Computed values

InGa3TeSe3 (P3m1), +1% biaxial strain in the (0001) plane / DFT-LDA / theoretical band gap: 0.00 eV
ordered Mg0.25Zn0.75Te (Amm2, No. 38), +0.75% equibiaxial strain in (001) / DFT (PBEsol) / theoretical band gap: 1.20 eV [observed: unstrained Mg0.25Zn0.75Te (alloy, F-43m): band gap = 2.4 eV (UV-vis-NIR transmittance)]
ordered Ge0.5Si0.5O2 (Cmmm, No. 65) / GW (G0W0@PBE) / theoretical band gap: 5.57 eV
yttrium monochloride (YCl) (Pm-3m, No. 221) / HSE06 hybrid DFT / theoretical band gap: 0.00 eV
M'-YTaO4 (P2/c), at 2.5 GPa / PBE0@PBE / theoretical band gap: 6.63 eV [observed: YTaO4 (P2/c): optical gap = 5.1 eV (at an unstated temperature, from absorption and luminescence, on a powder)]
BaPbTi2O6 (Amm2, No. 38), -0.75% equibiaxial strain in (001) / DFT (PBE) / theoretical band gap: 2.26 eV
CuCoNi (I4mm, No. 107) / r2SCAN meta-GGA / theoretical band gap: 0.00 eV
β-copper(I) iodide (P-3m1, No. 164) / PBE+D2 / theoretical band gap: 1.58 eV [observed: CuI (F-43m): band gap = 3.0 eV]